Calculated properties

geikielite (MgTiO3) in R-3, (11-20) surface, 5.1 Å film
functional: DFT (PBEsol)
EA: 3.61 eV

monoclinic AlNbO4(001), 6.2 Å thick film
functional: DFT (PBE)
EA: 3.15 eV

In1 Se1 in No. 160, two-dimensional structure, 3 ML
functional: PBE+D3(BJ)
EA: 4.65 eV
experiment: In1 Se1 (layered, R3m): electron affinity 4.45 eV (few layers)

Mg1 O2 Zn1(11-20) in No. 160, 4.8 Å thick film
functional: BLYP
EA: 3.24 eV

zinc-blende HgSe in F-43m, (110) surface, 8.9 Å film
functional: PBE+D3(BJ)
EA: 4.75 eV

K2AgTaS4 in Fddd, (010) surface, 16.9 Å film
functional: DFT-LDA
EA: 3.42 eV

Bi1 Sb1 Te3, two-dimensional structure
functional: DFT (PBE)
EA: 4.42 eV

Cs1 I1, film, in (001) orientation,, thickness: approx. 8 Å
functional: DFT (r2SCAN)
EA: 1.00 eV

InGa2N3 in Cmc21, (100) surface, 5.0 Å film
functional: DFT (PBEsol)
EA: 4.82 eV

Li1 Na1 Sb2 Se4(010) in No. 8, 14.3 Å thick film
functional: HSE06@PBE
EA: 4.35 eV

C1 In2 S1(11-20) in No. 160, 5.7 Å thick film
functional: DFT-LDA
EA: 4.57 eV

Cs2S3 in Cmc21, (100) surface, 7.6 Å film
functional: HSE06@PBE
EA: 2.04 eV